Zn$_3$Bi$_2$S$_2$Cl$_8$ (C2/m, #12) by PBE+D3(BJ) => lattice constant a 12.39 Å, lattice constant b 7.214 Å, lattice constant c 8.980 Å, density 4.502 g/cm³, mean distance to the nearest neighbour 2.550 Å, β of the conventional cell 117.9 °
In$_4$AlGaSe$_3$S$_3$ (Cm, #8), (001)-plane biaxial strain: -1% by SevenNet-l3i5+D3(BJ) (machine-learned potential) (remark: doubtful: it relaxed to a cell whose proportions differ from the given one's by over 8%) => volume 23 Å³ per atom
NiSi2 (Fm-3m) by PBEsol => elastic constant C44 75.62 GPa, Poisson's ratio (Hill average) 0.352, longitudinal speed of sound in a polycrystal 6.839 km/s, transverse speed of sound in a polycrystal 3.272 km/s, elastic Debye temperature 465.3 K
kesterite Cu$_2$ZnSnS$_4$, uniaxial strain ∥ [001]: +0.5% by PET-OMat-S (machine-learned potential) => volume 20 Å³ per atom; vs lab value: unstrained Cu2ZnSnS4 (I-4): volume 20.02 Å³/atom (293 K, diffraction)
TiVMnFe (P4mm, #99) by RPBE (remark: doubtful) => density of states within about 0.2 eV of the Fermi level 0.289 states/eV per atom
Pd$_8$GeSi$_7$ (Pm, #6) by PBE => volume 15 Å³ per atom
K$_2$AgAlCl$_6$ (Fm-3m, #225) by LDA => shear modulus (Hill average) 13.28 GPa, Young's modulus (Hill average) 36.15 GPa, elastic constant C11 72.45 GPa, elastic constant C12 28.57 GPa, elastic constant C44 9.38 GPa
PbO, sheet by PBE0@PBE => electron affinity 1.6 eV
hexagonal BN, uniaxial strain ∥ [11-20]: +0.8% by LDA (remark: without LO-TO splitting) => highest zone-center phonon 1412 cm⁻¹; vs lab value: unstrained BN (hexagonal, AA' stacking, P63/mmc): highest zone-centre phonon 1366 cm⁻¹ (Raman spectroscopy)
W$_2$MoO$_9$ (Cmmm, #65), uniaxial strain ∥ [010]: +0.75% by PBE => longest distance from O to its first shell of neighbours 1.928 Å, mean transverse strain -0.097 %
Ir$_2$GeSi (P2$_1$/m, #11) by r2SCAN => density of states within about 0.2 eV of the Fermi level 0.479 states/eV per atom
Ti$_2$TaNi$_2$PdGe$_3$ (Amm2, #38), (001)-plane biaxial strain: +1.5% by vdW-DF (remark: doubtful: the average over energy may be far from the value at the Fermi level itself, and can even change the other way) => density of states within about 0.2 eV of the Fermi level 0.609 states/eV per atom
Ge$_2$SiN$_4$ (Pm, #6) by PET-OMAD-S (machine-learned potential) => volume 12 Å³ per atom
GaAl2P3 (I-4m2), +1% biaxial strain in the (100) plane by PBEsol (remark: doubtful) => electron effective mass 0.34 electron masses
CsCl-type RhAl by PBE => elastic constant C44 108.6 GPa, Poisson's ratio (Hill average) 0.298, longitudinal speed of sound in a polycrystal 6.306 km/s, transverse speed of sound in a polycrystal 3.381 km/s, elastic Debye temperature 471.8 K
otavite (CdCO$_3$) (R-3c, #167) by r2SCAN => shear modulus (Hill average) 36.14 GPa, Young's modulus (Hill average) 97.42 GPa, elastic constant C11 193.6 GPa, elastic constant C12 100.3 GPa, elastic constant C13 81.24 GPa
Cu2GaAlO4 (P-3m1) by PBEsol (remark: doubtful) => hole mass (harmonic mean over directions) 4.049 m_e
cubic AlN (F-43m, #216) by PBE+SOC (remark: doubtful) => hole mass (harmonic mean over directions) 0.662 m_e
ZrSiO$_4$ (P2$_1$2$_1$2, #18) by PBEsol => hole mass (harmonic mean over directions) 1.477 m_e
PtGe2 (Pnnm) by r2SCAN => density of states within about 0.2 eV of the Fermi level 0.353 states/eV per atom
HfZr$_2$O$_6$ (C2, #5), uniaxial strain ∥ [001]: -2% by PBE (remark: doubtful) => hole mass (harmonic mean over directions) 2.145 m_e
NaH$_2$OCl (Cmcm, #63), 1.5 GPa by HSE06@PBE => calculated band gap 6.8 eV
CdI2-type SiS$_2$ (P-3m1, #164) by PBE+D3(BJ) => volume 18 Å³ per atom; vs lab value: SiS2 (I-42d): volume 21.34 Å³/atom (diffraction)
Nb$_5$MoN$_6$ (Amm2, #38), uniaxial strain ∥ [010]: +1% by PBE => volume 11 Å³ per atom
HfGeTe4 (Cmc21) by r2SCAN+rVV10 => electron effective mass 0.35 electron masses
SiO2 (P6322), +0.75% biaxial strain in the (11-20) plane by Tersoff (force field) => volume 16 Å³ per atom; vs lab value: unstrained SiO2 (P3221): volume 12.55 Å³/atom (diffraction)
PbSrTi$_2$O$_6$ (Amm2, #38) by PBEsol (remark: doubtful) => electron effective mass 0.99 electron masses
hexagonal Li$_3$P by mBJ+SOC => calculated band gap 1.5 eV
Sn$_3$PbS$_4$ (Pm-3m, #221), keeping the Sn$_3$PbSe$_4$ lattice by PBE => calculated band gap 0.0 eV
Cd$_3$Te$_3$O$_{10}$ (P2$_1$, #4) by WC (remark: doubtful: it includes the strain energy of another functional's geometry) => formation energy -1.1 eV per atom
CaTi$_2$O$_5$ (Pmmn, #59), 5 GPa by HSE06 => calculated band gap 4.6 eV
trigonal Mo3ReS4Se4 (P3m1, trigonal), +1% biaxial strain parallel to (0001) by PBE+D3(BJ) => volume 19 Å³ per atom